Calculated properties

According to HSE06, Sr2CuO2Cl (R-3m) has a calculated E_g of 4.2 eV.
According to DD-RSH-CAM, β-V2O5 (P21/m) has a calculated E_g of 3.8 eV. Measurements on V2O5 (orthorhombic layered (Pmmn)) find an optical gap of 2.38 eV (optical reflectance).
At the HSE06 level, NbSi31 (I-43m) shows a calculated E_g of 0.0 eV.